crystal  space group  case  functional  remark  result  expt.
strontium cadmium lead telluride (Sr2CdPbTe4)  P2/m, No. 10  -  PET-OMAD-S (machine-learned potential)  -  lowest optical phonon at the zone centre (negative if imaginary) 31.21 cm⁻¹  -
CdIn2GeN4  I-42m, No. 121  on the lattice of ZnIn2GeN4  vdW-DF2  doubtful: the gap is so narrow that the bands may be crossed or inverted  calculated smallest direct gap 0.059 eV  -
Mo2Ru3Al  P4/mmm  -  HSE12s+SOC  -  density of states within about 0.2 eV of the Fermi level 0.708 states/eV per atom  -
ZrS (zirconium monosulfide)  P4/nmm, No. 129  +1.6% biaxial strain in the (110) plane  optB88-vdW  doubtful  mean Fermi velocity 4.399 10⁵ m/s  -
barium tin nitride (BaSnN2)  P4/nmm, No. 129  -  HISS  -  calculated band gap 1.45 eV  -
Mn-Co-Pd compound MnCo2Pd  P4mm, No. 99  at 9 GPa  PBEsol  without LO-TO splitting  highest zone-center phonon frequency 289 cm-1  -
Cs3RbPd2Te4  C2  -  PBEsol+DMFT  -  largest lasting moment of a d shell in the paramagnet 0.000 μB; largest instantaneous moment of a d shell 0.704 μB  -
Ta-Nb-Mo compound TaNbMo8  Cmmm, No. 65  +2% biaxial strain in the (001) plane, other dimensions held  PBEsol  doubtful  density of states within about 0.2 eV of the Fermi level 0.501 states/eV per atom  -
Co4PtNi  P6/mmm  at 3 GPa  PBEsol  -  density of states within about 0.2 eV of the Fermi level 1.067 states/eV per atom; spin polarisation near the Fermi level -74.21 %; largest spin moment on one atom 1.770 μB  -
W-Ir-Pt compound W2IrPt  Cmmm, No. 65  -  PET-OMat-S (machine-learned potential)  -  elastic Debye temperature 374.2 K  -
manganese cobalt antimonide (MnCo5Sb)  P4/mmm, No. 123  -  PBEsol+DMFT  -  largest lasting moment of a d shell in the paramagnet 1.001 μB; largest instantaneous moment of a d shell 2.276 μB; mass enhancement of the quasiparticles 1.763  -
Zr-Ru-Al-Sn compound Zr3RuAl3Sn2  P-62m, No. 189  -  HSE06  -  calculated band gap 0.00 eV  -
strontium iron osmium oxide (SrFeOsO6)  P312, No. 149  -  AM05  doubtful  net magnetic moment 0.00 μB/atom  -
BaSb2O6 (barium antimonate)  P4/mmm, No. 123  -1% biaxial strain in the (001) plane  vdW-DF-C09  -  density of states within about 0.2 eV of the Fermi level 0.345 states/eV per atom; energy relative to the unstrained cell 2.681 meV/atom; mean in-plane stress, positive in tension -2.763 GPa  -
LiMnO2  P2/c  -  HSE06  doubtful: it includes the strain energy of another functional's geometry  formation energy -2.04 eV/atom  LiMnO2 (Pmmn): formation enthalpy = -839.4 kJ/mol (powder, 300 K)
cadmium germanide (Cd2Ge)  Fm-3m, No. 225  -  LDA  -  elastic constant C44 12.30 GPa; Poisson's ratio (Hill average) 0.421; longitudinal speed of sound in a polycrystal 3.217 km/s; transverse speed of sound in a polycrystal 1.188 km/s; elastic Debye temperature 143.3 K  -